Computed values

K2NiF4-type Ca2SiO4 by r2SCAN meta-GGA => cell volume per atom 11 Å^3/atom [observed: Ca2SiO4 (P21/c): volume 12.32 Å³/atom (diffraction)]
BaCrSi4O10 in P4/ncc by r²SCAN+U => cell volume per atom 14 Å^3/atom [observed: volume 14.23 Å³/atom (diffraction)]
triclinic Ba3 O6 Sb2 in P-1 by r2SCAN meta-GGA => cell volume per atom 20 Å^3/atom [observed: volume 20.26 Å³/atom (diffraction)]
monoclinic La1 Mg1 O6 Ru1 Sr1 in Pc by r2SCAN meta-GGA => cell volume per atom 12 Å^3/atom
BaZrSi3O9 in P-6c2 by r2SCAN meta-GGA => cell volume per atom 14 Å^3/atom
monoclinic Ba1 Co1 F6 in C2/m by r²SCAN+U => cell volume per atom 14 Å^3/atom
Sr3LaMnCrO8 in Amm2 by r²SCAN+U => cell volume per atom 13 Å^3/atom
monoclinic Mo1 O6 Sr2 Y1 in C2/m by r²SCAN+U => cell volume per atom 14 Å^3/atom